crystal  space group  method  result  expt.
hexagonal GeSb2Te4  -  r2SCAN+rVV10  lowest optic-mode frequency ω_opt,min 14 cm^-1; maximum zone-center phonon frequency with LO-TO splitting 173 cm^-1  -
monoclinic S2 Si1  P2_1/c  vdW-DF-cx  volume per atom 22.6 A^3/atom  S2 Si1 (I-42d): volume 21.34 Å³/atom (diffraction)
orthorhombic Al2 C1 O1  Pna2_1  PBEsol, Reuss's bound at 300 K  bulk modulus in the Reuss approximation at 300 K calculated with the PBEsol functional 151.9 GPa  -
hexagonal C1 Sc2 Tl1  P6_3/mmc  r2SCAN  magnetic moment 0.00 μB/atom  -
NbSeCl  P63mc  r2SCAN+D4  E_form -1.32 eV per atom  -
Ag2GeS3  Cmc21  r2SCAN, of the electrons alone, at long wavelengths  refractive index anisotropy (Δn) 0.149; refr. index 2.689  -
demicheleite-(Br) (BiSBr)  -  r2SCAN, of the electrons alone, at long wavelengths  refractive index anisotropy (Δn) 0.476; refr. index 2.741  -
rhombohedral Na2 Ni3 S4  R-3m  r2SCAN, of the electrons alone, at long wavelengths  refr. index 2.668; refractive index anisotropy (Δn) 0.469  -